Crystal	Symmetry	Case	Theory	Remark	Theoretical band gap [eV]	lab value
WMo3Se2Te6	Pm	-	GGA-PBEsol	-	0.00	-
Hf2NbMo3N6	P-62m	-	optB88-vdW	-	0.00	-
MoWSe4	C2/m	sheet, 2 layers	PBE+D3(BJ)	-	1.16	Mo0.5W0.5Se2 (monolayer, P63/mmc): optical gap = 1.57 eV (monolayer, 300 K, photoluminescence)
RhCo₂	-	(001) thin film, approximately 12 Å thick, {110} in cubic notation	GGA-PBE	-	0.00	-
θ-aluminum oxide	-	-	HSE	-	6.46	band gap = 7.4 eV (θ)
marcasite-type iron diselenide	Pnnm	-	SCAN	doubtful	0.93	band gap = 1.0 eV (orthorhombic)
Cd₃Ga₂SnO₈	Cm	-	HSE06@PBE	-	2.12	-
zinc metastannate	C2/m	(001)-oriented surface, film 11.6 angstroms in thickness	DFT-LDA	-	1.71	ZnSnO3 (phase not stated): band gap = 3.5 eV (1e+20 carriers per cm³)
nickel monosulfide	P4₂/mmc	(101)-oriented surface, film 5.7 angstroms in thickness	GGA-PBEsol	-	0.00	bulk NiS (hexagonal NiAs-type, low-temperature phase, P63/mmc): band gap = 0.15 eV (single crystal, optical reflectivity)
pyrite-type CdS₂	Pa-3	(001)-oriented surface, film 15.7 angstroms in thickness	SCAN	doubtful: the k-points may have missed a band edge, or a crossing of bands	1.70	-
In₃Ga₃Se₄Te₂	Cm	-	HSE06@PBE	-	0.97	-
W2MoSi6	C222	-	HSEsol	-	0.35	-
La3In4Ga	I4/mcm	-	optB88-vdW	-	0.00	-
epsilon-iron monosilicide	P2₁3	(001)-oriented surface, film 11.1 angstroms in thickness	WC	-	0.00	bulk FeSi (cubic B20, P213): band gap = 0.07 eV (single crystal, infrared reflectivity)
ordered GeSe₀.₇₅S₀.₂₅	-	atomically thin sheet	HSE	-	1.40	-
Ru2Ni	P-3m1	(11-20) surface, 5.3 Å film	GGA-PBE	-	0.00	-
monoclinic GaAlO₃	-	(001)-oriented surface, film 16.5 angstroms in thickness	DFT-LDA	-	1.64	GaAlO3 (alloy, R-3c): band gap = 6.45 eV (film, XPS energy-loss onset)
Hf₃Se₅S	P31m	atomically thin sheet, 1-layer slab	PBE0@PBE	-	2.23	-
ordered SnS₀.₅Te₀.₅	R-3m	(11-20)-oriented surface, film 8.5 angstroms in thickness	GGA-PBEsol	-	0.62	-
rock-salt PbS	Fm-3m	-	DFT-LDA	doubtful: the gap is so narrow that the bands may be crossed or inverted	0.05	band gap = 0.4 eV (bulk)
ordered Sn₀.₂₅Si₀.₇₅C	Cm	-	DFT-LDA	-	0.00	-
zinc-blende ZnSe	F-43m	(110) surface, 6.1 Å film	HSE	-	2.92	bulk ZnSe (F-43m): band gap = 2.71 eV (direct)
ordered MoTe₀.₇₅S₀.₂₅Se	-	atomically thin sheet	HSE06@PBE	-	1.71	-
Cs₆BiSb	P4/mmm	-	HSE06+D3(BJ)	-	0.86	-
Ca2Ta2O7	Fd-3m	-	DFT-LDA	-	2.33	-
copper(II) oxide	P4₂/mmc	(101)-oriented surface, film 10.2 angstroms in thickness	PBE+U	-	0.00	-
Zn2SSe	P3m1	(11-20) surface, 3.9 Å film	HSE06@PBE	-	3.93	-
ordered InCl₀.₅Br₀.₅	Amm2	atomically thin sheet, 1-layer slab	HSE06@PBE	-	3.08	-
TiSeS	-	sheet	GGA-PBEsol	-	0.25	-
Pt₃Pd₂	C2/m	(001)-oriented surface, film 4.4 angstroms in thickness	GGA-PBEsol	-	0.00	-
rock-salt BaSe	Fm-3m	(110) surface, 13.9 Å film	r²SCAN	-	2.07	bulk BaSe (Fm-3m): band gap = 3.6 eV
MgO	F-43m	-	PW91	-	3.67	MgO (rock-salt, Fm-3m): band gap = 7.8 eV (approximate)